Q: What does Boltzmann equation in r2SCAN give for trigonal KHg2AlTe4 (P3121, #152) (temperature: 300)?
A: The mean lattice thermal conductivity at 300 K by the Boltzmann equation in r2SCAN is 0.26 W/(m K), the lattice thermal conductivity in its worst direction at 300 K by the Boltzmann equation in r2SCAN is 0.16 W/(m K), the ratio of the best direction's lattice thermal conductivity to the worst's at 300 K by the Boltzmann equation in r2SCAN is 1.99, the mean width of the phonons, as a share of their frequency, in r2SCAN at 300 K is 5.4 % and the share of the lattice thermal conductivity that is tunnelling between modes in r2SCAN at 300 K is 34 %.

Task: estimate the Boltzmann equation in r2SCAN+rVV10 result for cubic Ba4HfAs4 (P-43n, #218) (temperature: 300).
Answer: mean lattice thermal conductivity at 300 K by the Boltzmann equation in r2SCAN 0.97 W/(m K), lattice thermal conductivity in its worst direction at 300 K by the Boltzmann equation in r2SCAN 0.97 W/(m K), ratio of the best direction's lattice thermal conductivity to the worst's at 300 K by the Boltzmann equation in r2SCAN 1.00, mean width of the phonons, as a share of their frequency, in r2SCAN with dispersion forces at 300 K 2.5 % and share of the lattice thermal conductivity that is tunnelling between modes in r2SCAN with dispersion forces at 300 K 26 %

Q: What does Boltzmann equation in r2SCAN give for KBeH3 (P63/mmc) (temperature: 300)?
A: The mean lattice thermal conductivity at 300 K by the Boltzmann equation in r2SCAN is 9.79 W/(m K), the lattice thermal conductivity in r2SCAN at 300 K in the worst direction is 6.60 W/(m K), the ratio of the lattice thermal conductivity in r2SCAN at 300 K in the best direction to that in the worst is 2.4, the mean width of the phonons, as a share of their frequency, in r2SCAN at 300 K is 6.0 % and the share of the lattice thermal conductivity that is tunnelling between modes at 300 K by the Boltzmann equation in r2SCAN is 3.00 %.

Q: What does Boltzmann equation in r2SCAN give for orthorhombic ZnGeN2 (Pmc21, #26) (temperature: 300)?
A: The mean lattice thermal conductivity at 300 K by the Boltzmann equation in r2SCAN is 72.33 W/(m K), the lattice thermal conductivity in r2SCAN at 300 K in the worst direction is 59.7 W/(m K), the ratio of the best direction's lattice thermal conductivity to the worst's at 300 K by the Boltzmann equation in r2SCAN is 1.41, the mean width of the phonons, as a share of their frequency, at 300 K by the Boltzmann equation in r2SCAN is 0.59 % and the share of the lattice thermal conductivity that is tunnelling between modes at 300 K by the Boltzmann equation in r2SCAN is 0.20 %.

Task: estimate the Boltzmann equation in r2SCAN+rVV10 result for rhombohedral Ge4SiTe5 (R3m, #160) (temperature: 300).
Answer: mean lattice thermal conductivity at 300 K by the Boltzmann equation in r2SCAN 2.83 W/(m K), lattice thermal conductivity in its worst direction at 300 K by the Boltzmann equation in r2SCAN 1.54 W/(m K), ratio of the best direction's lattice thermal conductivity to the worst's at 300 K by the Boltzmann equation in r2SCAN 2.25, mean width of the phonons, as a share of their frequency, at 300 K by the Boltzmann equation in r2SCAN 1.71 % and share of the lattice thermal conductivity that is tunnelling between modes at 300 K by the Boltzmann equation in r2SCAN 8.85 %

Task: estimate the Boltzmann equation in r2SCAN+rVV10 result for monoclinic BiSbTe3 (P21/m, #11) (temperature: 300).
Answer: mean lattice thermal conductivity at 300 K by the Boltzmann equation in r2SCAN 1.33 W/(m K), lattice thermal conductivity in its worst direction at 300 K by the Boltzmann equation in r2SCAN 0.52 W/(m K), ratio of the best direction's lattice thermal conductivity to the worst's at 300 K by the Boltzmann equation in r2SCAN 3.55, mean width of the phonons, as a share of their frequency, at 300 K by the Boltzmann equation in r2SCAN 2.73 % and share of the lattice thermal conductivity that is tunnelling between modes at 300 K by the Boltzmann equation in r2SCAN 9.45 %
In the lab, BiSbTe3 (R-3m) shows a thermal conductivity of 1 W/(m K) (lattice part, p-type).

Task: estimate the Boltzmann equation in r2SCAN result for orthorhombic ZnSiN2 (temperature: 300).
Answer: mean lattice thermal conductivity at 300 K by the Boltzmann equation in r2SCAN 55.51 W/(m K), lattice thermal conductivity in r2SCAN at 300 K in the worst direction 51.1 W/(m K), ratio of the best direction's lattice thermal conductivity to the worst's at 300 K by the Boltzmann equation in r2SCAN 1.17, mean width of the phonons, as a share of their frequency, at 300 K by the Boltzmann equation in r2SCAN 0.76 % and share of the lattice thermal conductivity that is tunnelling between modes at 300 K by the Boltzmann equation in r2SCAN 0.40 %

Q: What does Boltzmann equation in r2SCAN give for BaGa2Al2Se7 (Pmn21) (temperature: 300)?
A: The mean lattice thermal conductivity at 300 K by the Boltzmann equation in r2SCAN is 0.78 W/(m K), the lattice thermal conductivity in its worst direction at 300 K by the Boltzmann equation in r2SCAN is 0.55 W/(m K), the ratio of the best direction's lattice thermal conductivity to the worst's at 300 K by the Boltzmann equation in r2SCAN is 1.72, the mean width of the phonons, as a share of their frequency, in r2SCAN at 300 K is 2.4 % and the share of the lattice thermal conductivity that is tunnelling between modes in r2SCAN at 300 K is 18 %.

Q: What does Boltzmann equation in r2SCAN give for orthorhombic CaCuPt2O6 (Cmmm, #65) (temperature: 300) (remark: without scattering by spins)?
A: The mean lattice thermal conductivity at 300 K by the Boltzmann equation in r2SCAN is 38.23 W/(m K), the lattice thermal conductivity in its worst direction at 300 K by the Boltzmann equation in r2SCAN is 25.65 W/(m K) and the ratio of the best direction's lattice thermal conductivity to the worst's at 300 K by the Boltzmann equation in r2SCAN is 2.22.

Q: What does Boltzmann equation in r2SCAN give for tetragonal GdYH2O2 (I-42d, #122) (temperature: 300) (remark: without scattering by spins)?
A: The mean lattice thermal conductivity at 300 K by the Boltzmann equation in r2SCAN is 20.46 W/(m K), the lattice thermal conductivity in r2SCAN at 300 K in the worst direction is 20.4 W/(m K) and the ratio of the best direction's lattice thermal conductivity to the worst's at 300 K by the Boltzmann equation in r2SCAN is 1.01.

Q: What does Boltzmann equation in r2SCAN give for hexagonal ScNb3O6 (P6322, #182) (temperature: 300)?
A: The mean lattice thermal conductivity at 300 K by the Boltzmann equation in r2SCAN is 26.16 W/(m K), the lattice thermal conductivity in its worst direction at 300 K by the Boltzmann equation in r2SCAN is 11.67 W/(m K), the ratio of the best direction's lattice thermal conductivity to the worst's at 300 K by the Boltzmann equation in r2SCAN is 2.86, the mean width of the phonons, as a share of their frequency, at 300 K by the Boltzmann equation in r2SCAN is 0.66 % and the share of the lattice thermal conductivity that is tunnelling between modes at 300 K by the Boltzmann equation in r2SCAN is 1.57 %.

Task: estimate the Boltzmann equation in r2SCAN+rVV10 result for wurtzite InSb (P63mc) (temperature: 300).
Answer: mean lattice thermal conductivity at 300 K by the Boltzmann equation in r2SCAN 11.55 W/(m K), lattice thermal conductivity in its worst direction at 300 K by the Boltzmann equation in r2SCAN 11.20 W/(m K), ratio of the best direction's lattice thermal conductivity to the worst's at 300 K by the Boltzmann equation in r2SCAN 1.05, mean width of the phonons, as a share of their frequency, in r2SCAN with dispersion forces at 300 K 1.2 % and share of the lattice thermal conductivity that is tunnelling between modes at 300 K by the Boltzmann equation in r2SCAN 0.31 %
When InSb (F-43m) is measured, the thermal conductivity is 0.166 W/(cm K) (300 K, lattice part).

Task: estimate the Boltzmann equation in r2SCAN result for hexagonal HfAl4C4 (P63mc, #186) (temperature: 300).
Answer: mean lattice thermal conductivity at 300 K by the Boltzmann equation in r2SCAN 18.10 W/(m K), lattice thermal conductivity in r2SCAN at 300 K in the worst direction 7.71 W/(m K), ratio of the lattice thermal conductivity in r2SCAN at 300 K in the best direction to that in the worst 3, mean width of the phonons, as a share of their frequency, in r2SCAN at 300 K 1.0 % and share of the lattice thermal conductivity that is tunnelling between modes at 300 K by the Boltzmann equation in r2SCAN 1.17 %

Q: What does Boltzmann equation in r2SCAN give for monoclinic Ga4Ge3O12 (C2/m, #12) (temperature: 300)?
A: The mean lattice thermal conductivity at 300 K by the Boltzmann equation in r2SCAN is 15.79 W/(m K), the lattice thermal conductivity in r2SCAN at 300 K in the worst direction is 9.60 W/(m K), the ratio of the best direction's lattice thermal conductivity to the worst's at 300 K by the Boltzmann equation in r2SCAN is 2.61, the mean width of the phonons, as a share of their frequency, at 300 K by the Boltzmann equation in r2SCAN is 1.20 % and the share of the lattice thermal conductivity that is tunnelling between modes at 300 K by the Boltzmann equation in r2SCAN is 3.22 %.

Task: estimate the Boltzmann equation in r2SCAN+rVV10 result for wurtzite InAs (P63mc, #186) (temperature: 300, grain: 50).
Answer: mean lattice thermal conductivity at 300 K by the Boltzmann equation in r2SCAN 24.52 W/(m K), lattice thermal conductivity in its worst direction at 300 K by the Boltzmann equation in r2SCAN 24.15 W/(m K), ratio of the best direction's lattice thermal conductivity to the worst's at 300 K by the Boltzmann equation in r2SCAN 1.05, mean width of the phonons, as a share of their frequency, at 300 K by the Boltzmann equation in r2SCAN 1.03 %, share of the lattice thermal conductivity that is tunnelling between modes at 300 K by the Boltzmann equation in r2SCAN 0.21 % and mean lattice thermal conductivity in r2SCAN with dispersion forces at 300 K in grains of 50 nm 5.6 W/(m K)
Experiment gives InAs (P63mc) a thermal conductivity of 14 W/(m K) (nanostructure, 70 nm, along c, 295 K, 3-omega on suspended single nanowires).

Q: What does Boltzmann equation in r2SCAN give for tetragonal TlBa2Cd2V3O12 (I41/acd, #142) (temperature: 300)?
A: The mean lattice thermal conductivity at 300 K by the Boltzmann equation in r2SCAN is 1.33 W/(m K), the lattice thermal conductivity in its worst direction at 300 K by the Boltzmann equation in r2SCAN is 1.29 W/(m K), the ratio of the best direction's lattice thermal conductivity to the worst's at 300 K by the Boltzmann equation in r2SCAN is 1.05, the mean width of the phonons, as a share of their frequency, in r2SCAN at 300 K is 3.3 % and the share of the lattice thermal conductivity that is tunnelling between modes at 300 K by the Boltzmann equation in r2SCAN is 36.89 %.

Task: estimate the Boltzmann equation in r2SCAN result for trigonal InSnTaO6 (P312, #149) (temperature: 300).
Answer: mean lattice thermal conductivity at 300 K by the Boltzmann equation in r2SCAN 17.35 W/(m K), lattice thermal conductivity in r2SCAN at 300 K in the worst direction 17.0 W/(m K), ratio of the best direction's lattice thermal conductivity to the worst's at 300 K by the Boltzmann equation in r2SCAN 1.06, mean width of the phonons, as a share of their frequency, at 300 K by the Boltzmann equation in r2SCAN 1.44 % and share of the lattice thermal conductivity that is tunnelling between modes at 300 K by the Boltzmann equation in r2SCAN 1.99 %

Task: estimate the Boltzmann equation in r2SCAN+rVV10 result for orthorhombic Ba2HgSe3 (Pnma, #62) (temperature: 300).
Answer: mean lattice thermal conductivity at 300 K by the Boltzmann equation in r2SCAN 0.96 W/(m K), lattice thermal conductivity in its worst direction at 300 K by the Boltzmann equation in r2SCAN 0.76 W/(m K), ratio of the best direction's lattice thermal conductivity to the worst's at 300 K by the Boltzmann equation in r2SCAN 1.60, mean width of the phonons, as a share of their frequency, in r2SCAN with dispersion forces at 300 K 2.8 % and share of the lattice thermal conductivity that is tunnelling between modes in r2SCAN with dispersion forces at 300 K 14 %

Task: estimate the Boltzmann equation in r2SCAN result for tetragonal scheelite BiVO4 (temperature: 300).
Answer: mean lattice thermal conductivity at 300 K by the Boltzmann equation in r2SCAN 1.59 W/(m K), lattice thermal conductivity in its worst direction at 300 K by the Boltzmann equation in r2SCAN 1.31 W/(m K), ratio of the best direction's lattice thermal conductivity to the worst's at 300 K by the Boltzmann equation in r2SCAN 1.32, mean width of the phonons, as a share of their frequency, at 300 K by the Boltzmann equation in r2SCAN 7.01 % and share of the lattice thermal conductivity that is tunnelling between modes at 300 K by the Boltzmann equation in r2SCAN 40.74 %
Experimentally, BiVO4 (C2/c) has a thermal conductivity of 1.74 W/(m K) (polycrystal, 96% dense, 295 K, laser flash diffusivity with DSC heat capacity).

Task: estimate the Boltzmann equation in r2SCAN+rVV10 result for Si8BC8P (P3m1) (temperature: 300, grain: 20).
Answer: mean lattice thermal conductivity at 300 K by the Boltzmann equation in r2SCAN 376.95 W/(m K), lattice thermal conductivity in its worst direction at 300 K by the Boltzmann equation in r2SCAN 334.08 W/(m K), ratio of the best direction's lattice thermal conductivity to the worst's at 300 K by the Boltzmann equation in r2SCAN 1.19, mean width of the phonons, as a share of their frequency, at 300 K by the Boltzmann equation in r2SCAN 0.14 % and mean lattice thermal conductivity in r2SCAN with dispersion forces at 300 K in grains of 20 nm 30.92 W/(m K)

Task: estimate the Boltzmann equation in r2SCAN+rVV10 result for GeAsTe3 (R-3) (temperature: 300) (remark: relaxed again to a c axis 18% shorter than its try's).
Answer: mean lattice thermal conductivity at 300 K by the Boltzmann equation in r2SCAN 1.38 W/(m K), lattice thermal conductivity in its worst direction at 300 K by the Boltzmann equation in r2SCAN 0.58 W/(m K), ratio of the best direction's lattice thermal conductivity to the worst's at 300 K by the Boltzmann equation in r2SCAN 3.10, mean width of the phonons, as a share of their frequency, at 300 K by the Boltzmann equation in r2SCAN 5.59 % and share of the lattice thermal conductivity that is tunnelling between modes at 300 K by the Boltzmann equation in r2SCAN 12.04 %

Q: What does Boltzmann equation in r2SCAN+rVV10 give for AgGaTe2 (I-42d) (temperature: 300)?
A: The mean lattice thermal conductivity at 300 K by the Boltzmann equation in r2SCAN is 1.54 W/(m K), the lattice thermal conductivity in its worst direction at 300 K by the Boltzmann equation in r2SCAN is 1.51 W/(m K), the ratio of the best direction's lattice thermal conductivity to the worst's at 300 K by the Boltzmann equation in r2SCAN is 1.03, the mean width of the phonons, as a share of their frequency, at 300 K by the Boltzmann equation in r2SCAN is 3.32 % and the share of the lattice thermal conductivity that is tunnelling between modes at 300 K by the Boltzmann equation in r2SCAN is 5.86 %.
When it is measured, the thermal conductivity is 1 W/(m K) (chalcopyrite, 300 K).

Q: What does Boltzmann equation in r2SCAN+rVV10 give for rhombohedral HgCd7S16 (R-3, #148) (temperature: 300)?
A: The mean lattice thermal conductivity at 300 K by the Boltzmann equation in r2SCAN is 1.55 W/(m K), the lattice thermal conductivity in its worst direction at 300 K by the Boltzmann equation in r2SCAN is 1.52 W/(m K), the ratio of the best direction's lattice thermal conductivity to the worst's at 300 K by the Boltzmann equation in r2SCAN is 1.07, the mean width of the phonons, as a share of their frequency, at 300 K by the Boltzmann equation in r2SCAN is 4.23 % and the share of the lattice thermal conductivity that is tunnelling between modes at 300 K by the Boltzmann equation in r2SCAN is 18.30 %.

Q: What does Boltzmann equation in r2SCAN+rVV10 give for rhombohedral GaAl2P3 (R3m, #160) (temperature: 300, grain: 20)?
A: The mean lattice thermal conductivity at 300 K by the Boltzmann equation in r2SCAN is 52.80 W/(m K), the lattice thermal conductivity in its worst direction at 300 K by the Boltzmann equation in r2SCAN is 37.73 W/(m K), the ratio of the best direction's lattice thermal conductivity to the worst's at 300 K by the Boltzmann equation in r2SCAN is 1.60, the mean width of the phonons, as a share of their frequency, at 300 K by the Boltzmann equation in r2SCAN is 0.46 %, the share of the lattice thermal conductivity that is tunnelling between modes at 300 K by the Boltzmann equation in r2SCAN is 0.17 % and the mean lattice thermal conductivity in r2SCAN with dispersion forces at 300 K in grains of 20 nm is 7.7 W/(m K).

Q: What does Boltzmann equation in r2SCAN give for tetragonal Ba2GeP4 (I-42d, #122) (temperature: 300)?
A: The mean lattice thermal conductivity at 300 K by the Boltzmann equation in r2SCAN is 1.76 W/(m K), the lattice thermal conductivity in its worst direction at 300 K by the Boltzmann equation in r2SCAN is 1.44 W/(m K), the ratio of the best direction's lattice thermal conductivity to the worst's at 300 K by the Boltzmann equation in r2SCAN is 1.33, the mean width of the phonons, as a share of their frequency, at 300 K by the Boltzmann equation in r2SCAN is 2.26 % and the share of the lattice thermal conductivity that is tunnelling between modes at 300 K by the Boltzmann equation in r2SCAN is 12.98 %.

Q: What does Boltzmann equation in r2SCAN+rVV10 give for monoclinic RuSbAs (P21/c, #14) (temperature: 300)?
A: The mean lattice thermal conductivity at 300 K by the Boltzmann equation in r2SCAN is 20.45 W/(m K), the lattice thermal conductivity in its worst direction at 300 K by the Boltzmann equation in r2SCAN is 16.57 W/(m K), the ratio of the best direction's lattice thermal conductivity to the worst's at 300 K by the Boltzmann equation in r2SCAN is 1.38, the mean width of the phonons, as a share of their frequency, at 300 K by the Boltzmann equation in r2SCAN is 0.30 % and the share of the lattice thermal conductivity that is tunnelling between modes at 300 K by the Boltzmann equation in r2SCAN is 1.00 %.

Q: What does Boltzmann equation in r2SCAN give for 2H-CuAlO2 (P63/mmc) (temperature: 300, grain: 1000)?
A: The mean lattice thermal conductivity at 300 K by the Boltzmann equation in r2SCAN is 63.65 W/(m K), the lattice thermal conductivity in its worst direction at 300 K by the Boltzmann equation in r2SCAN is 55.61 W/(m K), the ratio of the best direction's lattice thermal conductivity to the worst's at 300 K by the Boltzmann equation in r2SCAN is 1.43, the mean width of the phonons, as a share of their frequency, at 300 K by the Boltzmann equation in r2SCAN is 1.39 %, the share of the lattice thermal conductivity that is tunnelling between modes at 300 K by the Boltzmann equation in r2SCAN is 0.35 % and the mean lattice thermal conductivity in grains of 1000 nm at 300 K by the Boltzmann equation in r2SCAN is 49.92 W/(m K).
In experiments on CuAlO2 (delafossite, R-3m), the thermal conductivity is 3.5 W/(m K) (298 K, bulk material).

Task: estimate the Boltzmann equation in r2SCAN result for ZrGeO4 (I41/a) (temperature: 300).
Answer: mean lattice thermal conductivity at 300 K by the Boltzmann equation in r2SCAN 13.33 W/(m K), lattice thermal conductivity in r2SCAN at 300 K in the worst direction 9.60 W/(m K), ratio of the best direction's lattice thermal conductivity to the worst's at 300 K by the Boltzmann equation in r2SCAN 1.59, mean width of the phonons, as a share of their frequency, at 300 K by the Boltzmann equation in r2SCAN 1.09 % and share of the lattice thermal conductivity that is tunnelling between modes at 300 K by the Boltzmann equation in r2SCAN 2.87 %

Q: What does Boltzmann equation in r2SCAN give for TiGe2O6 (P42/mnm) (temperature: 300, grain: 20)?
A: The mean lattice thermal conductivity at 300 K by the Boltzmann equation in r2SCAN is 17.36 W/(m K), the lattice thermal conductivity in its worst direction at 300 K by the Boltzmann equation in r2SCAN is 15.86 W/(m K), the ratio of the best direction's lattice thermal conductivity to the worst's at 300 K by the Boltzmann equation in r2SCAN is 1.28, the mean width of the phonons, as a share of their frequency, at 300 K by the Boltzmann equation in r2SCAN is 1.67 %, the share of the lattice thermal conductivity that is tunnelling between modes at 300 K by the Boltzmann equation in r2SCAN is 4.34 % and the mean lattice thermal conductivity in r2SCAN at 300 K in grains of 20 nm is 6.9 W/(m K).

Q: What does Boltzmann equation in r2SCAN+rVV10 give for cubic Ba2AuP (Fm-3m, #225) (temperature: 300)?
A: The mean lattice thermal conductivity at 300 K by the Boltzmann equation in r2SCAN is 1.27 W/(m K), the lattice thermal conductivity in its worst direction at 300 K by the Boltzmann equation in r2SCAN is 1.27 W/(m K), the ratio of the best direction's lattice thermal conductivity to the worst's at 300 K by the Boltzmann equation in r2SCAN is 1.00, the mean width of the phonons, as a share of their frequency, at 300 K by the Boltzmann equation in r2SCAN is 3.49 % and the share of the lattice thermal conductivity that is tunnelling between modes at 300 K by the Boltzmann equation in r2SCAN is 7.76 %.

Q: What does Boltzmann equation in r2SCAN give for orthorhombic CaPt3O6 (Cmmm, #65) (temperature: 300)?
A: The mean lattice thermal conductivity at 300 K by the Boltzmann equation in r2SCAN is 42.72 W/(m K), the lattice thermal conductivity in its worst direction at 300 K by the Boltzmann equation in r2SCAN is 35.48 W/(m K), the ratio of the best direction's lattice thermal conductivity to the worst's at 300 K by the Boltzmann equation in r2SCAN is 1.42, the mean width of the phonons, as a share of their frequency, at 300 K by the Boltzmann equation in r2SCAN is 0.58 % and the share of the lattice thermal conductivity that is tunnelling between modes at 300 K by the Boltzmann equation in r2SCAN is 0.38 %.

Task: estimate the Boltzmann equation in r2SCAN result for orthorhombic CuInSeS (Pmm2, #25) (temperature: 300).
Answer: mean lattice thermal conductivity at 300 K by the Boltzmann equation in r2SCAN 8.14 W/(m K), lattice thermal conductivity in its worst direction at 300 K by the Boltzmann equation in r2SCAN 6.72 W/(m K), ratio of the best direction's lattice thermal conductivity to the worst's at 300 K by the Boltzmann equation in r2SCAN 1.38, mean width of the phonons, as a share of their frequency, in r2SCAN at 300 K 2.9 % and share of the lattice thermal conductivity that is tunnelling between modes at 300 K by the Boltzmann equation in r2SCAN 1.00 %